## PbSnO3 in P4mm
GW (G0W0@PBE) results
calculated VBM–CBM gap: 1.9 eV
lab value: PbSnO3 (Fd-3m): band gap 2.8 eV (powder, UV-vis diffuse reflectance)

## cubic elemental iron in Im-3m, relaxed from Fmmm
DFT-LDA results
calculated density: 8.917 g/cm³
average distance from each atom to its closest neighbor: 2.382 Å
cell parameter a: 2.750 Å
smallest separation between any iron atom and another atom: 2.382 Å
lab value: density 7.86 g/cm³ (pure), a = 2.87 Å (298 K)

## Pb2SeSO6 in Pm, +1% biaxial strain in the (010) plane
GGA-PBEsol results
calculated VBM–CBM gap: 2.9 eV

## monoclinic CoIrNi2Ge4 in Pm
MACE-MPA-0 (machine-learned potential) results
mean atomic volume: 14 Å³/atom

## In4AlP5 in R3m, -2% biaxial strain in the (0001) plane
GGA-PBE results
strain perpendicular to the (0001) plane: 1.129 %

## monoclinic ordered WSe0.25Te1.75 in Pm, (001) in-plane biaxial strain of +3%
PBE+D3(BJ) results
mean atomic volume: 25 Å³/atom

## A15 trivanadium silicide, (001) in-plane biaxial strain of +3%
DFT-LDA results
mean atomic volume: 13 Å³/atom
lab value: unstrained V3Si (Pm-3n): volume 13.03 Å³/atom (diffraction)

## CaVAsO6 in Cm, +1% biaxial strain in the (001) plane
DFT-LDA results
calculated VBM–CBM gap: 2.1 eV

## orthorhombic ordered LaAl0.5In0.5Ge0.5Si0.5 in Imm2, -0.75% [100] uniaxial strain
PET-OMat-S (machine-learned potential) results
mean atomic volume: 25 Å³/atom

## rhombohedral RbLaAsCl in R3m
PBE0@PBE results
calculated VBM–CBM gap: 3.3 eV

## trigonal In3P2Sb in P3m1
GGA-PBEsol results
formation enthalpy: -0.1 eV/atom

## monoclinic CoPt3Ge4 in Pm, (001) in-plane biaxial strain of +1.5%
GGA-PBE results
mean atomic volume: 16 Å³/atom

## Ti2W3 in C2/m
GGA-PBE results
remark: without LO-TO splitting
maximum zone-center phonon frequency (no LO-TO splitting): 238 cm-1

## trigonal holmium oxysulfide in P-3m1
MACE-MPA-0 (machine-learned potential) results
lowest optical phonon frequency at Γ (imaginary shown as negative): 95.55 cm-1

## rhombohedral Ge3BiGaTe6 in R3m, (0001) in-plane biaxial strain of +2.4%
r2SCAN meta-GGA results
remark: doubtful: the average over energy may be far from the value at the Fermi level itself, and can even change the other way
average DOS within approximately ±0.4 eV of the Fermi level: 0.340 states/eV per atom

## tetragonal copper tetraiodomercurate
GFN1-xTB (tight binding) results
mean atomic volume: 33 Å³/atom
lab value: volume 32.45 Å³/atom (diffraction)

## rhombohedral BaAl2TiO6 in R32
rigid-ion Morse (force field) results
mean atomic volume: 11 Å³/atom

## Cd2HgBr3I3 in I-4m2
PW91 results
remark: doubtful
average DOS within approximately ±0.2 eV of the Fermi level: 0.040 states/eV per atom

## GaB4N5 in R3m
GFN1-xTB (tight binding) results
speed of sound (shear waves, polycrystal): 7.054 km/s
Debye temperature (elastic): 1214 K

## KBiS2 in R-3m
DFT-LDA results
mean atomic volume: 26 Å³/atom
lab value: volume 27.18 Å³/atom (293 K, diffraction)

## monoclinic Sc6InN7 in C2/m
GGA-PBE results
formation enthalpy: -1.6 eV/atom

## corundum V2O3 in R-3c, -0.75% biaxial strain in the (0001) plane
GGA-PBEsol results
maximum spin magnetic moment on a single atom: 1.011 μ_B
strain energy Es: 1.263 meV per atom
mean biaxial stress (tension positive): -2.531 GPa
lab value: unstrained V2O3 (R-3c): ordered moment 1.2 μB (for V)

## rhombohedral KYS2 in R-3m, +1.5% [11-20] uniaxial strain
LAK results
remark: doubtful
effective mass of electrons: 0.59 m₀

## tetragonal ordered Sn0.5Ge0.5C7 in P-4m2
GGA-PBEsol results
mean atomic volume: 8 Å³/atom